PET-MAD-S 1.6 (machine-learned potential) predicts that monoclinic potassium hexabromohafnate (K2HfBr6) (C2/m, #12) (remark: without LO-TO splitting) has a highest Γ-point phonon frequency of 205 cm-1. Experimentally, unstrained TiB2 (P6/mmm) has a volume of 8.59 Å³/atom (diffraction). PET-MAD-S 1.6 (machine-learned potential) predicts that AlB2-type titanium diboride (+1.2% equibiaxial strain in (10-10)) has an atomic volume of 8.7 Å3/atom. LDA gives InGa3Al4P8 (R3m) a hole effective mass (harmonic mean over directions) of 0.405 m0. r²SCAN predicts that Ta3Ni2 (I4/mmm) has a lattice constant a of 3.153 Å, a c of 15.15 Å, a theoretical density of 14.56 g/cm3, a mean nearest-neighbor separation of 2.640 Å and a mean separation ⟨d⟩ between nickel and its 9 closest neighbors of 2.596 Å. In the lab, unstrained Li3TaO4 (alloy, Fm-3m) shows a smallest direct gap of 4.95 eV (diffuse reflectance). HSE06 gives monoclinic trilithium tantalate (Li3TaO4) (C2/m, #12) (-1% equibiaxial strain in (001)) a calculated direct band gap of 3.775 eV. PBEsol predicts that wurtzite magnesium telluride (remark: doubtful) has a lattice thermal conductivity (κxx + κyy + κzz)/3 at 300 K of 8.362 W/(m K), a lattice contribution to the thermal conductivity normal to the c axis at 300 K of 7.895 W/(m K), a lattice thermal conductivity in the c direction at 300 K of 9.295 W/(m K) and an average κL at 300 K (isotopically pure) of 8.594 W/(m K). HISS predicts that rutile tin(IV) oxide (uniaxially strained by -0.8% along [110]) has a min. optical phonon freq. at Γ (imag. as negative) of 135.0 cm-1. r²SCAN predicts that tetragonal ditantalum silicide (Ta2Si) (I4/mcm, #140) (-1.2% equibiaxial strain in (110)) (remark: without LO-TO splitting) has a highest Γ-point phonon frequency of 458 cm-1. PET-OMat-S (machine-learned potential) gives ScInN2 (P4mm) an atomic volume of 12.3 Å3/atom. vdW-DF-cx predicts that tetragonal RbKPb2Sb2 (P4mm, #99) has a DOS within ~0.2 eV of EF of 0.346 states/eV per atom. MACE-MPA-0 (machine-learned potential) gives MnCu2Al Heusler alloy (Fm-3m) (remark: without LO-TO splitting) a highest Γ-point phonon frequency of 269 cm-1. WC gives LiScPtSi (F-43m) (remark: without LO-TO splitting) a highest Γ-point phonon frequency of 406 cm-1.